Calculated properties

compound	space group	case	theory	remark	volume [Å³ per atom]	experiment
tetragonal BaZn2AgSi	I4mm, tetragonal	-	PBEsol	-	20.9	-
hexagonal Ta2NiAl3	P63/mmc, hexagonal	-	HSE06	-	14.6	-
zinc blende AlAs	-	(110) in-plane biaxial strain of +1.5%	LDA	-	23.0	unstrained AlAs (F-43m): volume 22.67 Å³/atom (diffraction)
Au2Cu	I4/mmm	-	PBEsol	-	15.1	-
rhombohedral Lu2TeS	R3m, rhombohedral	-	PBEsol	-	22.1	-
monoclinic PtAg2Cu3	P2/m, monoclinic	-	r²SCAN	-	14.0	-
monoclinic Li2Mg2InGaO6	C2, monoclinic	-	r²SCAN	-	9.5	-
rhombohedral In5B2AsSb6	R3m, rhombohedral	-	HSE06	-	29.0	-
CoCuAl2	P4/mmm	-	LDA	-	11.7	-
tetragonal Ba3SnO4	I4/mmm, tetragonal	-	PET-MAD-S 1.6 (machine-learned potential)	-	20.1	-
V2CGe MAX phase	-	-	PET-OMat-S (machine-learned potential)	-	11.9	-
monoclinic Li2ZnThTe4	P2/m, monoclinic	-	PET-OMat-S (machine-learned potential)	-	28.5	-
orthorhombic Sr3Mg3N2Sb2	Fmmm, orthorhombic	-	PET-OMat-S+D3(BJ) (machine-learned potential)	-	21.7	-
tetragonal YCo2SiSb	I4mm, tetragonal	-	HISS	doubtful	18.2	-
α-NbPd3	-	(110) in-plane biaxial strain of -1.5%	r2SCAN+SOC	-	15.0	unstrained NbPd3 (I4/mmm): volume 15.01 Å³/atom (diffraction)
trigonal TiNb2MoN4	P3m1, trigonal	-	PET-OMat-S (machine-learned potential)	-	10.5	-
orthorhombic SiS2	Ibam, orthorhombic	uniaxially strained by -2.25% along [010]	optB88-vdW	-	24.3	unstrained SiS2 (Ibam): volume 24.96 Å³/atom (diffraction)
trigonal CuAlSe2	P3m1, trigonal	-	rev-vdW-DF2	-	22.7	CuAlSe2 (I-42d): volume 21.54 Å³/atom (diffraction)
cubic Zr2MoAu	Fm-3m, cubic	-	r²SCAN	-	19.1	-
trigonal Ga3AlPAs3	P3m1, trigonal	(0001) in-plane biaxial strain of +1%	r²SCAN	-	22.5	-
trigonal PtAuNi2Si2	P3m1, trigonal	-	SCAN	-	13.6	-
cubic Ra2ZnSeO6	Fm-3m, cubic	-	LDA	-	12.8	-
Sr2H3Br	P-3m1	-	PBEsol	-	17.3	-
orthorhombic In2Al2GaN4As	Imm2, orthorhombic	-	PBEsol	-	14.2	-
tetragonal Ta2W	P4/nmm, tetragonal	-	EAM (force field)	-	17.2	-
La2NiZn	Amm2	-	PBEsol	-	24.1	-
tetragonal ScZrCu2	P4mm, tetragonal	-	HSE06	-	17.5	-
Ni3Si	Pm-3m	-	HSE12s	-	10.3	-
triclinic In4GaAlP2As4	P1, triclinic	-	PBEsol	-	25.2	-
orthorhombic InAl3P3Sb	Pmm2, orthorhombic	(001) in-plane biaxial strain of -3%	PET-OMAD-S (machine-learned potential)	-	22.9	-
orthorhombic VMoP2	Pmc21, orthorhombic	periodic 2/2 multilayer	PBEsol	-	13.5	-
CaMg2NSb	P4/mmm	-	SCAN+rVV10	-	18.4	-